Computed values

orthorhombic potassium peroxide (Cmce), -1.5% axial strain in the [100] direction
functional: HSE06
calculated band gap: 4.03 eV

tetragonal VPt (P4/mmm)
functional: r2SCAN
volume: 14.0 Å³ per atom
measured: volume 14.08 Å³/atom (diffraction)

tetragonal Au$_5$FCl$_4$ (I4/mmm)
functional: SevenNet-l3i5+D3(BJ) (machine-learned potential)
volume: 25.6 Å³ per atom

triclinic ScBiTe$_3$ (P-1)
functional: r2SCAN
hole mass (harmonic mean over directions): 0.388 m_e

rhombohedral KAgCl$_3$ (R-3c), R-3c symmetry prior to optimization
functional: vdW-DF-C09
volume: 25.2 Å³ per atom

orthorhombic copper(I) telluride (Cmcm)
functional: r²SCAN+D3(BJ)
lattice constant a: 4.072 Å
lattice constant b: 14.18 Å
lattice constant c: 3.961 Å
density: 7.395 g/cm³
mean distance to the nearest neighbour: 2.501 Å
shortest distance from Te to its first shell of neighbours: 2.541 Å
measured: Cu2Te (hexagonal, P6/mmm): density 7.27 g/cm³

trigonal PtIr$_2$Si$_2$ (P-3m1)
functional: TM
volume: 14.3 Å³ per atom

trigonal Ca$_2$PdAu$_3$In$_2$ (P3m1)
functional: LAK
density of states within about 0.2 eV of the Fermi level: 0.449 states/eV per atom

monoclinic LaAuAl (C2/m)
functional: PBEsol
bulk modulus: 55 GPa

orthorhombic Ca$_8$Pd$_6$CuAg (Fmm2), under biaxial strain of -3% in the (100) plane
functional: r2SCAN
density of states within about 0.4 eV of the Fermi level: 0.365 states/eV per atom
energy relative to the unstrained cell: 11.95 meV/atom
mean in-plane stress, positive in tension: -2.622 GPa

UNi5 (F-43m), +2% biaxial strain in the (001) plane
functional: GAM
lowest optical phonon at the zone centre (negative if imaginary): 102.1 cm⁻¹

Hf2BAs (Cmcm)
functional: SCAN+rVV10
remark: doubtful: it includes the strain energy of another functional's geometry
energy of formation: -0.78 eV per atom